First-principles data

When molybdenum dibromide dioxide (MoO2Br2) (Cc) is calculated with r2SCAN+rVV10, the unit-cell parameter a is 15.43 angstrom, the b lattice parameter is 3.911 angstrom, the c is 7.645 angstrom, the mass per unit volume is 4.273 g/cm^3, the avg. NN distance rNN is 2.019 angstrom and the conventional-cell β is 104.2 °. In experiments on it, a = 15.223, b = 3.906, c = 7.711 Å (295 K, on the paper's own axes).

We ran r2SCAN+D3(BJ) on TiPtS2Se2 (P-3m1) (at 6 GPa) and found that its unit-cell parameter a is 3.492 angstrom, its c is 10.28 angstrom, its mass per unit volume is 7.112 g/cm^3 and its avg. NN distance rNN is 2.441 angstrom.

When layered hexagonal MgMoN2 (+2% uniaxial strain parallel to [0001]) is calculated with r²SCAN, the unit-cell parameter a is 2.903 angstrom, the c is 10.74 angstrom, the mass per unit volume is 6.284 g/cm^3, the avg. NN distance rNN is 2.135 angstrom, the min. N–1NN distance is 2.123 angstrom and the longest N bond length in the first coordination shell is 2.171 angstrom. In experiments on unstrained MgMoN2 (P63/mmc), a = 2.924 Å (powder XRD).

When TiMoS3Se (P3m1) is calculated with r2SCAN+D3(BJ), the unit-cell parameter a is 3.280 angstrom, the c is 12.29 angstrom, the mass per unit volume is 4.625 g/cm^3, the avg. NN distance rNN is 2.435 angstrom, the min. Ti–1NN distance is 2.416 angstrom and the longest Ti bond length in the first coordination shell is 2.422 angstrom.